Calculations on YIn₂AlN₄ in C2/m with PET-OMat-S (machine-learned potential) yield an atomic volume of 12.4 Å3/atom.
With PBEsol, we obtain for BiAsS in Pnma an atomic volume of 23.4 Å3/atom.
Calculations on Mg₂Zr₂NiPdIn₂ in P4̄m2 with SevenNet-l3i5 (machine-learned potential) yield an atomic volume of 19.1 Å3/atom.
Calculations on InAlSbAs in P3m1 with SCAN yield an atomic volume of 28.7 Å3/atom.
Calculations on Sc₅Ga₃N₈ in P2/m with r2SCAN yield an atomic volume of 10.7 Å3/atom.
With AM05, we obtain for Au7Ge in Fm-3m an atomic volume of 17.1 Å3/atom.
Calculations on LaZrN₂ in R3̄m (+2.25% isotropic strain within the (0001) plane) with PET-MAD-S 1.6 (machine-learned potential) yield an atomic volume of 15.1 Å3/atom.
Calculations on HfAlNbN₃ in P3̄m1 (ordered P3̄m1 structure with 0% unlike-atom pairs) with PBEsol yield an atomic volume of 10.2 Å3/atom.
With PBEsol, we obtain for Y₄AsSb₂Se in Cmmm an atomic volume of 26.2 Å3/atom.
Calculations on TaVGe in Imma (-2.4% strain applied along the [100] axis) with r2SCAN+SOC yield an atomic volume of 14.8 Å3/atom.
Calculations on Cs₄In₄As₃P in P1 with MACE-MPA-0 (machine-learned potential) yield an atomic volume of 35.9 Å3/atom.
With vdW-DF-cx, we obtain for Mg₃N₂ in R3̄c an atomic volume of 12.4 Å3/atom.
Calculations on MnIn₁₂ in Im3̄ (external pressure of 3 GPa) with r2SCAN yield an atomic volume of 23.6 Å3/atom.
Calculations on FeCu₂ in Fmmm with EAM (force field) (remark: not the ground state) yield an atomic volume of 11.9 Å3/atom.
Calculations on Mg₅HgS₄Se₂ in P3m1 (-1.5% isotropic strain within the (112̄0) plane) with HSE06 yield an atomic volume of 24.0 Å3/atom.
With MS-B86bl, we obtain for Y₃PdZn₂Al₃ in P6̄2m an atomic volume of 20.3 Å3/atom.
Calculations on BaSbAs2 in C2/m (at 1 GPa) with SG4 yield an atomic volume of 27.5 Å3/atom.
Calculations on C₄H₁₂Cl₂CuN₂₀ in P4nc with rVV10 yield an atomic volume of 10.1 Å3/atom. In the lab, C4H12Cl2CuN20 (P4nc) shows a volume of 10.27 Å³/atom (294 K, diffraction).
With rMS-RPBEl, we obtain for Ti₂Al₂WRu₃ in P4mm an atomic volume of 14.4 Å3/atom.
With HSE06, we obtain for Ni₈B₃C in P422 (+1.2% isotropic strain within the (110) plane) an atomic volume of 8.6 Å3/atom.
With r2SCAN-L, we obtain for CaCdPH in P6₃mc (+1% isotropic strain within the (0001) plane) an atomic volume of 19.2 Å3/atom.
Calculations on Hg₄ZnSeTe₄ in I4̄m2 (+1% isotropic strain within the (001) plane) with PET-OMAD-S (machine-learned potential) yield an atomic volume of 32.2 Å3/atom.
Calculations on Pt₃Ni₅ in R3̄m (external pressure of 2.5 GPa) with PBEsol yield an atomic volume of 12.4 Å3/atom.
With HSE06, we obtain for Ga₄TaNb₃O₁₆ in C2 an atomic volume of 10.6 Å3/atom.